| crystal | symmetry | system | measured | theory | remark | result |
|---|---|---|---|---|---|---|
| CdGa<sub>2</sub>Se<sub>2</sub>Te<sub>2</sub> | C2, no. 5 | - | - | SCAN+rVV10 | - | mean atomic volume 28.8 Å^3/atom |
| C2HgN2S2 | P21/c | - | - | GW (G₀W₀@HSE06) | - | calculated direct band gap 5.147 eV |
| RuAsO<sub>4</sub> | I4<sub>1</sub>md, no. 109 | - | - | PET-OMat-S (machine-learned potential) | without LO-TO splitting | maximum zone-center phonon frequency (no LO-TO splitting) 721 cm-1 |
| RbLiI<sub>2</sub>O<sub>6</sub> | Pm, no. 6 | - | - | r2SCAN | - | m<sub>e</sub>* 0.69 m0 |
| Nb3Mo5 | P-4m2 | - | - | PBEsol | - | mean atomic volume 16.0 Å^3/atom |
| Pt3CdAg | P2/m | - | - | LDA | - | mean atomic volume 15.5 Å^3/atom |
| IrPTe | P2<sub>1</sub>3, no. 198 | - | - | SOGGA11 | - | wavenumber of the lowest-lying optical phonon at the Brillouin zone centre (negative if imaginary) 108.1 cm-1; average electronic part of the relative permittivity 18.03; zero-frequency electronic refractive index (directional average) 4.246; birefringence n<sub>∥</sub> − n<sub>⊥</sub> relative to the optic axis 0.000 |
| BaSrNb<sub>2</sub>O<sub>6</sub> | Fm-3m, no. 225 | pressure: 2.5 GPa | - | r2SCAN | - | density of electronic states g(E) within roughly 0.2 eV on either side of the Fermi level 0.241 states/eV per atom |
| ZrOHI | R-3m, no. 166 | - | - | MACE-MPA-0+D3(BJ) (machine-learned potential) | - | shear modulus (VRH average) 19.76 GPa; polycrystalline Young's modulus (Hill) 51.38 GPa; elastic constant C<sub>11</sub> 177.8 GPa; elastic constant C<sub>12</sub> 65.77 GPa; elastic constant C<sub>13</sub> 1.33 GPa; elastic constant C<sub>33</sub> 34.29 GPa |
| CdZn<sub>4</sub>SeTe<sub>4</sub> | R3m, no. 160 | (10-10) biaxial strain, ε<sub>∥</sub> = +2.4%, ε<sub>⊥</sub> = 0 | - | HSE06 | - | average distance from each atom to its closest neighbor 2.657 Å; min. Se–1NN distance 2.511 Å; first-shell Se bond distance (max.) 2.655 Å |
| Sc<sub>6</sub>Sn<sub>2</sub>SiTe<sub>3</sub> | C2/m, no. 12 | pressure: 0.5 GPa | - | vdW-DF3-opt2 | - | density of electronic states g(E) within roughly 0.4 eV on either side of the Fermi level 0.316 states/eV per atom |
| Pt<sub>3</sub>S<sub>4</sub>TeSe | Cm, no. 8 | - | - | HISS | - | calculated VBM–CBM gap 0.79 eV |
| YIn<sub>2</sub>ScO<sub>6</sub> | P1, no. 1 | - | - | M08-HX | - | calculated VBM–CBM gap 6.95 eV |
| chalcopyrite Ga<sub>0.5</sub>Al<sub>0.5</sub>N | - | +1.6% equibiaxial strain in (100) | - | CHGNet 0.3.0+D3(BJ) (machine-learned potential) | - | energy difference ΔE with respect to the unstrained lattice 2.660 meV atom⁻¹; mean in-plane stress σ<sub>∥</sub> (positive = tensile) 2.229 GPa |
| Na<sub>2</sub>LiAgAu<sub>2</sub>C<sub>6</sub> | C2, no. 5 | - | - | r2SCAN+D4 | - | reciprocal of the direction-averaged inverse hole effective mass 1.073 m0 |
| Mo<sub>8</sub>CuAg | P-1, no. 2 | - | - | PET-OMAD-S (machine-learned potential) | - | E<sub>f</sub> 0.27 eV/atom |
| Sr3Ga2SnSi | Imm2 | - | - | LDA | - | density of electronic states g(E) within roughly 0.2 eV on either side of the Fermi level 0.315 states/eV per atom |
| Sr<sub>2</sub>Bi<sub>2</sub>O<sub>7</sub> | Imma, no. 74 | -2.4% uniaxial strain parallel to [001] | - | CHGNet 0.3.0 (machine-learned potential) | - | mean atomic volume 15.6 Å^3/atom |
| Mg2SeTe | R-3m | - | - | PBEsol | - | ε(0) 20.5 |
| B<sub>7</sub>P<sub>2</sub>As<sub>3</sub>Sb<sub>2</sub> | R3m, no. 160 | +2.4% equibiaxial strain in (11-20) | - | PET-MAD-S 1.6 (machine-learned potential) | - | wavenumber of the lowest-lying optical phonon at the Brillouin zone centre (negative if imaginary) 62.97 cm-1 |
| Ru<sub>2</sub>Co | P-62m, no. 189 | - | - | LDA | - | mean atomic volume 12.0 Å^3/atom |
| RbNa2P | Fm-3m | - | - | TASK | - | m<sub>e</sub>* 0.25 m0 |
| 1T-niobium ditelluride | - | - | NbTe2 (C2/m): volume = 26.20 Å³/atom (diffraction) | LDA | - | mean atomic volume 24.8 Å^3/atom |
| NiSi | Pmmn | - | - | r2SCAN | - | wavenumber of the lowest-lying optical phonon at the Brillouin zone centre (negative if imaginary) 186.8 cm-1 |